Calculated properties

At the BLYP level, the (100) face of RuRhNi2 (I-4m2, #119) (5.4 Å thick film) shows a WF of 4.34 eV. At the DFT (PBEsol) level, PbSn2S2Se (Cmc2_1, #36) shows a speed of sound (shear waves, polycrystal) of 1.847 km/s and a Debye temperature from elastic constants of 206.2 K. At the PET-OMAD-S (machine-learned potential) level, the (001) face of La5Ga2 (C2/c, #15) (4.3 Å thick film) shows an E_surf of 0.89 J/m^2. According to rVV10, Ti2Pt2S6TeSe (P1) has a B_0 of 41 GPa. At the PBE0 level, MgHg4Se3STe (C2221) (remark: doubtful: it includes the strain energy of another functional's geometry) shows a mixing energy relative to MgHg4S4Te and MgHg4Se4Te in the I-4m2 structure of -9.080 meV per atom. According to DFT (PBEsol), Hf_{Mo} in Ti2Mo2Rh (I4/mmm, #139) (1-in-10 replacement) has an average DOS within approximately ±0.4 eV of the Fermi level of 0.601 states/eV per atom. At the PET-OMat-S (machine-learned potential) level, Pb_{Sn} (next to 4 Sn and 2 Te) in Sn3Te (P4/mmm, #123) (1-in-24 replacement) shows an energy of substitution of -0.01 eV. At the DFT (LDA) level, Y2PdGa (Fm-3m, #225) shows a V/N of 20.9 A^3/atom. According to r2SCAN+D3(BJ), a neutral O vacancy (next to 1 Ca and 1 Sn) in Ba3CaSn2O9 (P-3m1) (30-atom cell) has an average DOS within approximately ±0.4 eV of the Fermi level of 0.629 states/eV per atom. According to hybrid DFT (HSE06), TaB (Fm-3m, #225) has a V/N of 12.0 A^3/atom. Experimentally, TaB (Cmcm) has a volume of 11.21 Å³/atom (diffraction). According to DFT (PBEsol), Mn3Ni2 (P4/mmm, #123) (remark: doubtful) has a V/N of 11.6 A^3/atom. According to PET-MAD-S 1.6+D3(BJ) (machine-learned potential), Li2BaCaP2 (P-3m1, #164) has an E_form of -1.20 eV/atom. According to vdW-DF2, the (100) face of FeRh2Pt (I-4m2, #119) (5.7 Å thick film) has an average DOS within approximately ±0.2 eV of the Fermi level of 1.704 states/eV per atom, a spin polarization P close to the Fermi level of -2.28 % and a maximum site-projected spin moment of 3.024 μ_B. According to DFT (PBEsol), the (11-20) face of CuAl3 (R-3m, #166) (4.2 Å thick film) has an E_surf of 1.26 J/m^2. According to DFT (PBEsol), the (010) face of Sc6Zn5Si (Cmmm, #65) (14.0 Å thick film) has an E_surf of 1.49 J/m^2. According to EAM (force field), Ti2CuAl3 (P6_3/mmc, #194) (remark: doubtful: it relaxed to a cell whose proportions differ from the given one's by over 8%) has a V/N of 16.1 A^3/atom.